When Y2SnSiTe6 (No. 36) is calculated with r2SCAN+rVV10, the volume per atom is 35 A^3/atom. We ran r2SCAN+rVV10 on TlCuSe4 (No. 14) and found that its volume per atom is 25 A^3/atom. We ran r2SCAN+rVV10 on Pr2Sc3S6 (No. 12) and found that its volume per atom is 22 A^3/atom. We ran r2SCAN+rVV10 on NbO2 (No. 14) and found that its volume per atom is 12 A^3/atom. Experimentally, NbO2 (I41/a) has a volume of 11.59 Å³/atom (diffraction). We ran r2SCAN+rVV10 on Bi8W7S14 (P3) and found that its volume per atom is 25 A^3/atom. When Li6CaSn2Bi (No. 71) is calculated with r2SCAN meta-GGA, the volume per atom is 24 A^3/atom. When TaMo (No. 74) is calculated with r2SCAN meta-GGA, the volume per atom is 17 A^3/atom. We ran r2SCAN meta-GGA on Ba3InN3 (No. 176) and found that its volume per atom is 24 A^3/atom. We ran HSE06 hybrid DFT on Pb2LuTaO6 (No. 146) and found that its volume per atom is 14 A^3/atom. When Tl2PdSe2 (Pbam) is calculated with HSE06 hybrid DFT, the volume per atom is 26 A^3/atom. We ran HSE06+D3 on NaBeP (P63/mmc) and found that its volume per atom is 16 A^3/atom. When Ge4Mo3N9 (No. 194) is calculated with r2SCAN meta-GGA, the volume per atom is 11 A^3/atom.